Computed values

GW (G0W0@PBE) gives rock-salt calcium sulfide (+2.4% biaxial strain in the (001) plane, other dimensions held) a calculated bandgap energy of 4.17 eV. As measured, unstrained CaS (Fm-3m) has a band gap of 4.4 eV (indirect).
PBEsol predicts that calcium disilicide (space group I4/mmm, no. 139) (remark: without LO-TO splitting) has a highest optical phonon frequency at Γ of 431 1/cm. As measured, CaSi2 (layered Zintl phase, R-3m) has a highest zone-centre phonon of 415 cm⁻¹ (powder, Raman spectroscopy).